Mn2RuAuSb2 (space group P-4m2), +3% strain applied along the [110] axis
functional: DFT-PBEsol
unit-cell edge length a: 4.335 Å
lattice parameter c: 6.196 Å
volumetric mass density: 9.297 g/cm3
average nearest-neighbor distance ⟨d_NN⟩: 2.626 Å
shortest Sb–X distance (X in the first shell): 2.599 Å
d_max from Sb to its first coordination shell: 3.275 Å

Ti2CrCoPt2Al2 (space group Pmmm), -0.75% strain applied along the [100] axis
functional: DFT-PBEsol
unit-cell edge length a: 4.125 Å
lattice constant b: 4.279 Å
lattice parameter c: 6.136 Å
volumetric mass density: 9.977 g/cm3
average nearest-neighbor distance ⟨d_NN⟩: 2.560 Å
shortest Al–X distance (X in the first shell): 2.553 Å

Ga4Al3Sb4As3 (space group Imm2)
functional: DFT-r2SCAN
unit-cell edge length a: 4.218 Å
lattice constant b: 4.221 Å
lattice parameter c: 41.50 Å
volumetric mass density: 4.817 g/cm3
average nearest-neighbor distance ⟨d_NN⟩: 2.561 Å

C20H20F6O4PS12 (space group P-1), -1.5% strain applied along the [010] axis
functional: r²SCAN+D3(BJ)
unit-cell edge length a: 5.696 Å
lattice constant b: 8.757 Å
lattice parameter c: 15.96 Å
volumetric mass density: 1.935 g/cm3
average nearest-neighbor distance ⟨d_NN⟩: 1.326 Å
shortest H–X distance (X in the first shell): 1.085 Å
experiment: C20H20F6O4PS12 (P-1): a = 5.781, b = 9.22, c = 15.784 Å (single crystal, 293 K, single-crystal X-ray diffraction, on the paper's own axes)

Sr2TaNbN2O4 (space group P4cc)
functional: DFT-HSE06
unit-cell edge length a: 5.573 Å
lattice parameter c: 8.538 Å
volumetric mass density: 6.776 g/cm3
average nearest-neighbor distance ⟨d_NN⟩: 2.050 Å
shortest N–X distance (X in the first shell): 1.807 Å
d_max from N to its first coordination shell: 1.861 Å

Zr3TiSe8 (space group Cmmm), -1.5% uniaxial strain along [010]
functional: DFT-HSE06
unit-cell edge length a: 8.957 Å
lattice constant b: 8.896 Å
lattice parameter c: 7.608 Å
volumetric mass density: 5.223 g/cm3
average nearest-neighbor distance ⟨d_NN⟩: 2.570 Å
shortest Ti–X distance (X in the first shell): 2.504 Å

ScTe2 (space group Immm), +1% strain applied along the [010] axis
functional: DFT-r2SCAN
unit-cell edge length a: 3.990 Å
lattice constant b: 6.027 Å
lattice parameter c: 13.82 Å
volumetric mass density: 5.996 g/cm3
average nearest-neighbor distance ⟨d_NN⟩: 2.920 Å
shortest Sc–X distance (X in the first shell): 2.890 Å

ScFe2Ga4 (space group I4/mmm), at 2 GPa
functional: DFT-PBEsol
unit-cell edge length a: 6.268 Å
lattice parameter c: 4.946 Å
volumetric mass density: 7.444 g/cm3
average nearest-neighbor distance ⟨d_NN⟩: 2.520 Å
shortest Fe–X distance (X in the first shell): 2.473 Å
d_max from Fe to its first coordination shell: 2.576 Å

ordered ScTe0.75Se0.25 (space group Cmmm), -2.4% strain applied along the [100] axis
functional: DFT-r2SCAN
unit-cell edge length a: 8.011 Å
lattice constant b: 11.62 Å
lattice parameter c: 4.149 Å
volumetric mass density: 5.517 g/cm3
average nearest-neighbor distance ⟨d_NN⟩: 2.788 Å
shortest Sc–X distance (X in the first shell): 2.675 Å

C8H8I4 (space group P21/c), +2% strain applied along the [010] axis
functional: r²SCAN+D3(BJ)
unit-cell edge length a: 6.804 Å
lattice constant b: 13.39 Å
lattice parameter c: 8.539 Å
volumetric mass density: 3.288 g/cm3
average nearest-neighbor distance ⟨d_NN⟩: 1.345 Å
shortest I–X distance (X in the first shell): 2.106 Å

ZrNbVN3 (space group Imm2)
functional: DFT-PBEsol
unit-cell edge length a: 3.063 Å
lattice constant b: 4.376 Å
lattice parameter c: 9.266 Å
volumetric mass density: 7.410 g/cm3
average nearest-neighbor distance ⟨d_NN⟩: 2.129 Å
shortest N–X distance (X in the first shell): 2.071 Å

Bi3SbV4O16 (space group P2), -0.8% biaxial strain in the (100) plane
functional: DFT-r2SCAN
unit-cell edge length a: 5.047 Å
lattice constant b: 11.90 Å
lattice parameter c: 5.256 Å
volumetric mass density: 6.354 g/cm3
average nearest-neighbor distance ⟨d_NN⟩: 1.819 Å
shortest V–X distance (X in the first shell): 1.669 Å